DFT results

Task: estimate the GGA-PBEsol result for WMn(0 1 0) in #65 (8.6 Å slab).
Answer: E_vac − E_F 4.87 eV

Task: estimate the HSE03 result for a (11-20)-cut slab of AlBN2 (approx. thickness: 7 Å, orientation: {110} (parent cubic basis), substitution: As for outermost Al).
Answer: calculated direct gap E_g,dir 3.089 eV

Q: What does SevenNet-0 (machine-learned potential) give for Ba8HfZrO12 in #148?
A: The G_Hill is 36.51 GPa, the VRH-averaged elastic modulus E is 94.33 GPa, the max. Γ phonon freq. (computed cell) is 573.2 cm^-1, the mixing enthalpy with respect to R-3c Ba4HfO6 and R-3c Ba4ZrO6 is -0.075 meV/atom, the Hill-averaged Poisson ratio is 0.292 and the aggregate compressional wave velocity V_P is 4.487 km/s.

Q: What does GGA-PBEsol give for the (001) surface of KSbSe2 in P2/c (18.8 Å film) (remark: doubtful: it includes the strain energy of another functional's geometry)?
A: The surface energy γ is 0.19 J/m².

Q: What does GGA-PBEsol give for the neutral C vacancy (6-fold site) in Ga4C3 in #166 (carbon-rich, 28 atoms/cell)?
A: The energy of formation is 0.20 eV.

Task: estimate the HSE06@PBE result for sodalite-type MgO.
Answer: calculated widest gap in the density of states around E_F 4.437 eV and calculated electronic gap between occupied and empty levels 4.437 eV
In experiments on MgO (Fm-3m), the band gap is 7.8 eV (direct).

Q: What does LAK give for a 2D sheet of PtSeS?
A: The E_vac − E_VBM is 6.29 eV.

Q: What does PET-OMat-S (machine-learned potential) give for LiAlS2(11-20) in #156 (5.6 Å slab)?
A: The surface energy γ is 0.31 J/m².

Task: estimate the r2SCAN+rVV10 result for a 2D sheet of SnF4 in #139 (3 monolayers).
Answer: electron affinity 6.91 eV

Task: estimate the WC result for Nb(0 0 1) in #229 (4.9 Å slab).
Answer: density of electronic states g(E) within roughly 0.2 eV on either side of the Fermi level 0.921 states/eV per atom

Task: estimate the MACE-MPA-0 (machine-learned potential) result for TaNb2Ge6 in #21.
Answer: G_Hill 113.0 GPa, VRH-averaged elastic modulus E 281.1 GPa, max. Γ phonon freq. (computed cell) 248.6 cm^-1 and mixing enthalpy with respect to P6222 TaGe2 and P6222 NbGe2 0.434 meV/atom

Q: What does MACE-MPA-0 (machine-learned potential) give for B2 AgZn?
A: The volume is 16.1 Å3/atom.
Experiment gives AgZn (Pm-3m) a volume of 15.72 Å³/atom (diffraction).

Task: estimate the GGA-PBE result for Y2GaSc9N12 in #12.
Answer: formation energy from the elements -1.67 eV atom⁻¹

Task: estimate the GGA-PBE result for TiCoSi(0 0 1) in #62 (3.4 Å slab).
Answer: surface energy γ 2.41 J/m²

Task: estimate the GGA-PBEsol result for Pb substituting for In (site 3 of 4) in In4GaAs2Sb3 in Cm (1 in 12) (remark: doubtful).
Answer: ΔE_sub 0.76 eV

Q: What does PBE+D3(BJ) give for ordered Sb2Se1.5Te1.5(0 1 0) in #12 (6.2 Å slab) (remark: doubtful: it includes the strain energy of another functional's geometry)?
A: The surface energy γ is 0.71 J/m².

Task: estimate the GGA-PBEsol result for the neutral Cu interstitial in Li16TaNbP8O in #146 (calculated in a cell of 27 atoms).
Answer: maximum atomic displacement in the host lattice 2.143 Å

Task: estimate the PET-MAD-S 1.6+D3(BJ) (machine-learned potential) result for ordered InAs0.8Sb0.2(1 0 0) in #119 (4.4 Å slab).
Answer: surface energy γ 0.57 J/m²

Q: What does GGA-PBE give for TiCuAl2(1 0 0) in #44 (5.5 Å slab)?
A: The surface energy γ is 1.37 J/m².

Q: What does rev-vdW-DF2 give for a 2D sheet of Td-WSe2 (1-layer)?
A: The E_vac − E_F is 5.05 eV.
In the lab, WSe2 (P63/mmc) shows a work function of 3.95 eV (monolayer, film, UPS).

Q: What does MACE-MPA-0 (machine-learned potential) give for YNbO4 in #13?
A: The G_Hill is 59.62 GPa, the VRH-averaged elastic modulus E is 157.0 GPa, the Hill-averaged Poisson ratio is 0.317, the aggregate compressional wave velocity V_P is 6.446 km/s, the shear sound speed (polycrystalline) is 3.340 km/s and the elastic Debye temperature θ_D is 476.7 K.

Task: estimate the rev-vdW-DF2 result for a 2D sheet of MnBi2P2I2 in #166 (1-layer).
Answer: calculated E_gap 0.00 eV

Q: What does PET-MAD-S 1.6 (machine-learned potential) give for CuBiSCl2 in #63?
A: The formation energy from the elements is -0.74 eV atom⁻¹.

Task: estimate the GGA-PBE result for Pd2AgSn2 in #156.
Answer: density of electronic states g(E) within roughly 0.2 eV on either side of the Fermi level 0.320 states/eV per atom

Q: What does PW91 give for a S substitutional on C (next to 6 Hf) in Hf2Ta3C5 in #12 (sublattice concentration 1/15)?
A: The density of electronic states g(E) within roughly 0.4 eV on either side of the Fermi level is 0.266 states/eV per atom.

Q: What does GGA-PBE give for RhCuAl4(1 0 0) in #97 (6.0 Å slab)?
A: The ⟨d_NN⟩ is 2.477 Å, the geometric slab thickness excluding atomic radii is 4.752 Å and the shortest nearest-neighbor distance is 2.449 Å.

Q: What does RPBE give for alpha-NaFeO2-type KBiS2?
A: The calculated widest gap in the density of states around E_F is 1.423 eV and the calculated electronic gap between occupied and empty levels is 1.423 eV.
Measurements on KBiS2 (R-3m) find a band gap of 1.55 eV (powder, diffuse reflectance).

Task: estimate the LDA result for the (010) surface of Ge5Si in Imm2 (12.1 Å film, hydrogen-capped).
Answer: electron affinity 3.59 eV

Task: estimate the GGA-PBE result for Li3AgCl3Br in I4mm.
Answer: volume 20.4 Å3/atom

Task: estimate the vdW-DF-cx result for CuRu3(1 1 1) in #221 (4.3 Å slab).
Answer: magnetic moment per atom 0.24 μ_B/atom

Q: What does GGA-PBEsol give for the neutral Al vacancy (4-fold site) in GaAlO3 in #1 (30-atom host supercell, chemical potentials taken from the elemental phases)?
A: The energy of formation is 12.35 eV.

Q: What does B3LYP give for a neutral O vacancy (site 6 of 6) in LuAgV4O12 in P-1 (36-atom cell)?
A: The calculated electronic gap between occupied and empty levels is 2.074 eV, the cell spin magnetic moment is 2 Bohr magnetons and the highest spin moment of any atom is 1.153 Bohr magnetons.